DFT results

MgZn2O3 [Imm2]
functional: DD-r2SCANH
theoretical minimum direct band gap: 4.137 eV
lab value: MgZn2O3 (alloy, P63mc): band gap 3.99 eV (film, optical transmission)

ZnAlBSe4 [I-4]
functional: HSE
theoretical minimum direct band gap: 3.278 eV

BaAg2Se2 [I41/amd]
functional: HSE
theoretical minimum direct band gap: 2.856 eV

Al3InSb2As2 [Amm2]
functional: HISS
theoretical minimum direct band gap: 1.238 eV
hole effective mass (harmonic mean over directions): 0.199 m0

Ge3H12GaN [R3m]
functional: r²SCAN
theoretical minimum direct band gap: 4.759 eV

RhAg2CsCl6 [R-3]
functional: LDA
theoretical minimum direct band gap: 1.498 eV

AlRbSe2 [I4/mcm]
functional: DD-r2SCANH
theoretical minimum direct band gap: 4.757 eV

Ga2InSb3 [I-4m2], pressure: 2 GPa
functional: r²SCAN
theoretical minimum direct band gap: 0.349 eV

SiH3Cl [Cmc21], at 4 GPa
functional: HSE06+D3
theoretical minimum direct band gap: 6.574 eV

Zn2CdBeSe4 [Pmm2]
functional: DD-PBE0
theoretical minimum direct band gap: 2.444 eV

TlLaO3 [P63/mmc]
functional: HSE
theoretical minimum direct band gap: 2.977 eV
hole effective mass (harmonic mean over directions): 2.966 m0
G_Hill: 45.08 GPa
polycrystalline Young's modulus (Hill): 121.2 GPa
single-crystal elastic constant C11: 195.3 GPa
single-crystal elastic constant C12: 97.63 GPa

Ge2ZrTiO8 [Imm2], on the lattice of Hf2ZrTiO8
functional: optPBE-vdW
theoretical minimum direct band gap: 1.137 eV

Sr2Li3NaSe4 [Cm]
functional: DD-RSH-CAM
theoretical minimum direct band gap: 4.682 eV

CsNa2Bi [Pmmn], -1.5% uniaxial strain along [010]
functional: HSE
theoretical minimum direct band gap: 0.429 eV

AlGaO3 [Pmn21]
functional: r²SCAN
theoretical minimum direct band gap: 3.200 eV
lab value: AlGaO3 (alloy, R-3c): band gap 6.45 eV (film, XPS energy-loss onset)

tetragonal lanthanum orthovanadate, pressure: 4.5 GPa
functional: DD-r2SCANH+SOC
theoretical minimum direct band gap: 5.715 eV